Crystal & Space group & Case & Method & Theoretical E_g^dir [eV] & lab value \\
\hline
matlockite PbFCl & - & -3% uniaxial strain along [001] & PBE & 3.471 & unstrained PbFCl (P4/nmm): optical gap = 4.59 eV (single crystal, transmission edge) \\
baddeleyite-type titanium(IV) oxide & P2_1/c & at 7.5 GPa & LDA & 2.211 & TiO2 (anatase, I41/amd) at ambient pressure: smallest direct gap = 3.5 eV \\
Ge4SSeTe2 & - & isolated sheet & GLLB-SC & 1.064 & - \\
orthorhombic Mg2CrSeO8 & Amm2 & on the lattice of Mg2CrWO8 & HSE03 & 3.557 & - \\